Simulation summary

| formula | space group | measured | theory | average volume per atom [Å3/atom] |
|---|---|---|---|---|
| Rb$_4$FeCrO$_8$ | P2$_1$/m | - | r²SCAN+U | 18.4 |
| Ga$_3$GeSbAs$_2$ | Imm2 | - | r²SCAN | 24.4 |
| Hf$_3$TiNbN$_5$ | Cm | - | GGA-PBEsol | 10.9 |
| SrPbCu$_4$O$_4$ | P2$_1$/c | - | r²SCANh | 15.4 |
| InRhS$_3$ | R3c | - | r²SCAN+rVV10 | 18.7 |
| rock-salt ScN | Fm-3m | volume = 10.94 Å³/atom (diffraction) | r²SCAN | 11.4 |
| PaTe5 | Cmcm | - | rev-vdW-DF2 | 36.2 |
| Pt$_7$Cu | Fm$\bar{3}$m | volume = 14.77 Å³/atom (diffraction) | r²SCAN | 14.9 |
| BaMgTe2O6 | Cmcm | - | r²SCAN | 16.0 |
| V3N | C2221 | - | r²SCAN | 11.3 |
| Fe$_3$Co$_2$NiSi$_2$ | R3m | - | r²SCAN | 11.1 |
| HfTiO4 | I41/amd | - | r²SCAN+U | 12.2 |